{"formula": "Sr2AsCl", "sg": "#166", "xc": "r2SCAN", "lattice parameter a [Å]": 4.513, "c [Å]": 21.29, "mass per unit volume [g/cm3]": 3.789, "mean NN distance [Å]": 3.104, "d_min(Sr–first shell) [Å]": 3.051, "first-shell Sr bond distance (max.) [Å]": 3.261}
{"formula": "Li2AlIrO4", "sg": "#10", "case": "-2% biaxial strain in the (100) plane", "xc": "r²SCAN+SOC", "strain energy [meV per atom]": 9.632, "mean in-plane stress (negative in compression) [GPa]": -8.822}
{"formula": "C2F6S", "sg": "#11", "case": "at 2 GPa", "xc": "rVV10", "remark": "without LO-TO splitting", "ω_max(Γ) [cm-1]": 1766}
{"formula": "CaPdZn", "sg": "#74", "xc": "r2SCAN", "atomic volume [Å3/atom]": 18.8}
{"formula": "KAlO3", "sg": "P4mm", "xc": "PBEsol", "lowest optical phonon frequency at Γ (imaginary shown as negative) [cm-1]": 118.8}
{"formula": "RbAu2PS4", "sg": "#23", "xc": "HISS+SOC", "incompressibility [GPa]": 17}
{"formula": "LuScSi2O7", "sg": "#5", "xc": "BEEF-vdW", "enthalpy of formation [eV per atom]": -3.25}
{"formula": "Ag2VPO6", "sg": "#12", "case": "+1% biaxial strain in the (010) plane", "xc": "PBEsol", "atomic volume [Å3/atom]": 12.4, "expt.": "unstrained Ag2VPO6 (C2/m): volume = 12.33 Å³/atom (diffraction)"}
{"formula": "Sc4InSnC2", "sg": "#187", "xc": "HSE12s", "N(E) within ~0.2 eV of E_F [states/eV per atom]": 0.202}
{"formula": "AlGe2Sb", "sg": "#122", "xc": "HSE06", "m_e* [m_e]": 0.15}
{"formula": "Cd3Mn3S2Se4", "sg": "#164", "xc": "r2SCAN", "remark": "not the ground state", "polycrystalline transverse sound velocity [km s⁻¹]": 2.485, "Debye temperature from elastic wave velocities [K]": 300.5}
{"formula": "GaAl2BAs4", "sg": "P3m1", "xc": "PET-OMAD-S (machine-learned potential)", "incompressibility [GPa]": 76}